Calculated properties

Within r2SCAN+rVV10, Zn₃Hg₈AgSe₁₂ [P1, triclinic] is found to have an elastic shear modulus of 13 GPa and a tensile modulus of 37 GPa. Zn₂GeO₄ [R3̄, rhombohedral] was studied in hybrid DFT (HSE06), where its E_f equals -1.67 eV atom⁻¹. In experiments on MoZnO4 (P-1), the formation enthalpy is -1139.7 kJ/mol. Within hybrid DFT (HSE06), MoZnO₄ [P2/c, monoclinic] is found to have an E_f of -1.79 eV atom⁻¹. Within r2SCAN+rVV10, Bi₂LaLi₂Na [P3̄m1, trigonal] is found to have a density of 6.41 g/cc, an energy above the lowest-energy combination of other phases of -19 meV/atom and an E_coh of 3.14 eV atom⁻¹. F in an interstitial position in Ta₃Zr₃N [Fd3̄m, cubic] was studied in DFT (r2SCAN), where its E_bind (single F interstitial) equals 4.19 eV, its excess volume of the cell with one added F atom over the pristine cell equals 3.5 Å^3 and its change in the cell's net magnetic moment due to a single fluorine interstitial equals 0.00 Bohr magnetons. Within r2SCAN+rVV10, CoTaO4 [I41md] (no spin) is found to have a V/N of 10.2 Å³ per atom. Within DFT (r2SCAN), SnGd₂ [P6₃/mmc, hexagonal] is found to have a bulk elastic modulus of 60 GPa. In experiments on Fe2O(PO4) (Pnma), the ordered moment is 4.22 μB (for Fe, the larger of two iron sites, at 12.1 K). Fe2O(PO4) [C2/c] was studied in r2SCAN+U, where its max. atomic moment equals 3.93 Bohr magnetons, its saturation magnetization equals 0.00 T and its magnetic energy difference ΔE = E_other − E_FM (lowest-energy other order) equals -58 meV per magnetic atom.